With DFT-PBE, we obtain for cubic ScN a lattice constant a of 4.506 Å. Experimentally, ScN (Fm-3m) has a = 4.44 Å (diffraction).
Calculations on Zr<sub>2</sub>SiGeO<sub>8</sub> in Pmmm with DFT-PBE (remark: doubtful: it includes the strain energy of another functional's geometry) yield an energy of formation of -2.48 eV per atom.
Calculations on the (10-10) surface of Ti3CN2 in P-3m1 (5.2 Å film) with DFT-PBE yield a work function of 3.81 eV.
With DFT-PBE, we obtain for NiCu<sub>6</sub> in C2/m a volume of 11.8 Å³ per atom.
Calculations on O substituting for Cl in Cs2TiCl6 in Fm-3m (1 in 24) with DFT (LDA) (remark: doubtful: the cell isn't fully relaxed) yield a substitution energy of 1.18 eV.
Calculations on a neutral As-on-Al antisite defect (As<sub>Al</sub>) in zinc-blende AlAs (32-atom cell, Al-rich) with MACE-MPA-0+D3(BJ) (machine-learned potential) yield a defect formation energy of 2.56 eV.
With RPBE, we obtain for SnSi<sub>5</sub>Ge<sub>6</sub> in P3m1 a calculated gap between filled and empty levels of 0.000 eV.
With DFT-r2SCAN, we obtain for a neutral P vacancy (V<sub>P</sub>) (8-fold site) in monoclinic WP<sub>2</sub> (36-atom cell) a mean outward shift of the defect site's first shell of neighbours of 0.002 Å and a largest shift of a host atom of 0.144 Å.
With PET-OMat-S+D3(BJ) (machine-learned potential), we obtain for In<sub>2</sub>Ga<sub>2</sub>Al<sub>2</sub>Sb<sub>5</sub>As in Pm an energy of formation of -0.07 eV per atom.
With DFT-PBE, we obtain for a neutral N interstitial (N<sub>i</sub>) in ordered Sc<sub>0.75</sub>Al<sub>0.25</sub>N in I4/mmm (32-atom cell) a largest shift of a host atom of 0.606 Å.
Calculations on LiPd<sub>2</sub>Sn in Fm-3m with DFT (LDA) yield a density of states within about 0.4 eV of the Fermi level of 0.403 states/eV per atom.
Calculations on NbWS<sub>2</sub>Se<sub>2</sub> in P-6m2 with rev-vdW-DF2 yield a lattice constant a of 3.297 Å and a lattice constant c of 12.66 Å.